DFT results

Sc4GaN5 (I4/mmm) by r²SCAN → cell volume per atom 11.0 A^3/atom
TaReB4 (P-6m2) by GGA-PBE → cell volume per atom 9.4 A^3/atom
AuGaAl (F-43m) by WC → cell volume per atom 18.6 A^3/atom
B1 potassium chloride by GGA-PBEsol → cell volume per atom 30.5 A^3/atom; vs measured: volume 31.15 Å³/atom (diffraction)
zinc-blende CuCl (F-43m), +2% uniaxial strain along [001] by RPBE → cell volume per atom 21.5 A^3/atom; vs measured: unstrained CuCl (F-43m): volume 19.90 Å³/atom (diffraction)
PtPb4 intermetallic (P4/nbm), at a pressure of 1.5 GPa by GGA-PBEsol → cell volume per atom 25.9 A^3/atom; vs measured: PtPb4 (P4/nbm) at ambient pressure: volume 26.55 Å³/atom (diffraction)
Ti2CoCu intermetallic (P4/mmm), +0.5% biaxial strain parallel to (100) by GGA-PBEsol → cell volume per atom 13.3 A^3/atom
TiWAl intermetallic (P-6m2), at a pressure of 2.5 GPa by GGA-PBEsol → cell volume per atom 15.3 A^3/atom
Li2Nb4O11 (C2/m), at 3 GPa by PBE+D3(BJ) → cell volume per atom 12.6 A^3/atom
Zr4AlN3 (zirconium aluminum nitride) (P6_3/mmc), at a pressure of 7.5 GPa by LDA → cell volume per atom 13.3 A^3/atom
manganese distannide (I4/mcm), uniaxial strain ∥ [100]: +1% by GGA-PBE → cell volume per atom 19.9 A^3/atom; vs measured: unstrained MnSn2 (I4/mcm): volume 19.94 Å³/atom (157 K, diffraction)
TaGe (tantalum germanide) (F-43m), at a pressure of 4 GPa by GGA-PBE → cell volume per atom 24.1 A^3/atom
ordered Mg0.5Zn0.5O (Pmc2_1) by GGA-PBEsol → cell volume per atom 11.9 A^3/atom
HfNbCN (R3m), uniaxial strain ∥ [1-100]: +3% by LDA → cell volume per atom 11.2 A^3/atom
ordered Na0.5Li0.5S (P6_3/mmc), uniaxial strain ∥ [1-100]: +0.8% by PET-OMAD-S (machine-learned potential) → cell volume per atom 19.1 A^3/atom
RbGeBrI2 (Cm) by GGA-PBEsol → cell volume per atom 38.9 A^3/atom
Sn2GeSiO8 (I-4) by GGA-PBE → cell volume per atom 10.4 A^3/atom
ordered Sn0.5Ge0.25Si0.25 (Pmm2) by PET-OMat-S (machine-learned potential) → cell volume per atom 28.9 A^3/atom
ordered In0.6Ga0.4As (R3m), -0.8% biaxial strain parallel to (11-20) by GGA-PBEsol → cell volume per atom 25.8 A^3/atom
HfVSn2S8 (C2/m) by MACE-MPA-0 (machine-learned potential) → cell volume per atom 22.6 A^3/atom
Cd4Zn3S7 (cadmium zinc sulfide) (Imm2) by Stillinger-Weber (force field) → cell volume per atom 22.6 A^3/atom
ZrHf2NbN4 (zirconium hafnium niobium nitride) (Cmmm) by GGA-PBE → cell volume per atom 11.6 A^3/atom
Zr2W3N5 (R-3m) by GGA-PBEsol → cell volume per atom 10.7 A^3/atom
AuNi2 intermetallic (Immm) by EAM (force field) → cell volume per atom 13.0 A^3/atom
ordered Sn0.125Si0.375Ge0.5 (R3m), -3.6% biaxial strain parallel to (10-10) by LDA → cell volume per atom 21.4 A^3/atom
calcium hydride (Fm-3m), at a pressure of 1.5 GPa by vdW-DF-C09 → cell volume per atom 12.6 A^3/atom; vs measured: CaH2 (Pnma) at ambient pressure: volume 11.98 Å³/atom (diffraction)
HfSn5O6 (hafnium tin oxide) (P-6) by GGA-PBEsol → cell volume per atom 15.9 A^3/atom
ErNbC2 (R-3m) by GGA-PBEsol → cell volume per atom 12.4 A^3/atom
LiMnO2 (P2/c), at 2 GPa by CHGNet 0.3.0 (machine-learned potential) → cell volume per atom 9.4 A^3/atom; vs measured: LiMnO2 (Pmmn) at ambient pressure: volume 9.23 Å³/atom (diffraction)
IrCo3 intermetallic (Cmc2_1), +0.8% biaxial strain parallel to (001) by PET-OMat-S (machine-learned potential) → cell volume per atom 12.0 A^3/atom
cubic BTO (Pm-3m), uniaxial strain ∥ [001]: -2% by PET-MAD-S 1.6+D3(BJ) (machine-learned potential) → cell volume per atom 12.5 A^3/atom; vs measured: unstrained BaTiO3 (Pm-3m): volume 12.89 Å³/atom (diffraction)
AlBN2 (P3m1), -1.5% biaxial strain parallel to (0001) by GGA-PBEsol → cell volume per atom 8.0 A^3/atom